K2Te3 (potassium tritelluride) (space group Pnma)
functional: PBEsol
lattice constant a: 16.04 Å
lattice constant b: 10.15 Å
lattice constant c: 4.435 Å
density: 4.241 g/cm³
mean distance to the nearest neighbour: 3.098 Å
shortest distance from K to its first shell of neighbours: 3.470 Å
observed: a = 15.952, b = 10.343, c = 4.645 Å (diffraction, on the paper's own axes)